Computed values

Experimentally, C5H13O3P (P21/c) at ambient pressure has a volume of 8.98 Å³/atom (100 K, diffraction).
Q: What does rVV10 give for C$_{5}$H$_{13}$O$_{3}$P in P2$_{1}$/c (at 1 gigapascals) (remark: doubtful: the cell isn't fully relaxed)?
A: The volume is 8.3 Å³ per atom.

Task: estimate the r2SCAN+rVV10 result for PtMoSe$_{4}$ in C2/m.
Answer: bulk modulus 48 GPa